DFT results

According to PBE, bcc nickel has a volume of 11.0 Å3/atom. When Ni (Fm-3m) is measured, the volume is 10.94 Å³/atom (diffraction).
At the LDA level, ordered Ge0.9Si0.1 in R3m, no. 160 (+3% biaxial strain in the (10-10) plane) shows a calculated electronic band gap of 0.00 eV.
At the r2SCAN level, ordered SnSe0.4Te0.6 in R-3m, no. 166 shows a volume of 30.2 Å3/atom.
At the PBE level, TiMoSi2 in Pmm2 (remark: doubtful: it includes the strain energy of another functional's geometry) shows a heat of formation of -0.38 eV atom⁻¹.